Calculated properties

We ran PET-OMAD-S (machine-learned potential) on ZrScRu<sub>2</sub> [No. 123] and found that its bulk modulus is 163 GPa.
When cubic BAs (+1% biaxial strain in the (001) plane) is calculated with DFT-PBEsol, the mass per unit volume is 5.137 g/cc, the mean NN distance is 2.080 Å, the minimum distance from B to its nearest neighbors is 2.080 Å, the maximum first-shell bond length around boron is 2.080 Å and the relative change in the (001) interplanar spacing is -0.528 %. Measurements on unstrained BAs (zincblende, F-43m) find a density of 5.22 g/cm³ (300 K).
When LiMgAgSn [No. 216] is calculated with DFT (LDA), the lowest ω<sub>opt</sub>(Γ) (< 0 if imaginary) is 119.9 cm⁻¹.
We ran DFT-PBEsol on Al<sub>2</sub>PSb [No. 115] and found that its transverse sound velocity v<sub>t</sub> of the polycrystalline aggregate is 3.202 km/s and its θ<sub>D</sub> from the mean sound velocity is 365.7 K.
When Ni3S2 [R32] is calculated with PET-OMAD-S (machine-learned potential), the volume is 13 Å³/atom. Experimentally, it has a volume of 13.60 Å³/atom (diffraction).
When zinc-blende BeS [No. 216] is calculated with DFT-PBEsol, the volume is 14 Å³/atom.
When ZnSe [No. 216] (on the lattice of ZnS) is calculated with DFT-PBE, the hole effective mass (harmonic mean over directions) is 0.255 m_0. Measurements on unstrained ZnSe (phase not stated) find a hole mass of 0.6 m_e (300 K, zincblende and wurtzite not distinguished).
We ran WC on ε-HfH<sub>2</sub> and found that its mean density of states in a window of roughly ±0.2 eV centred on E<sub>F</sub> is 0.164 states/eV per atom and its average electron speed at the Fermi level is 5.140 10⁵ m/s.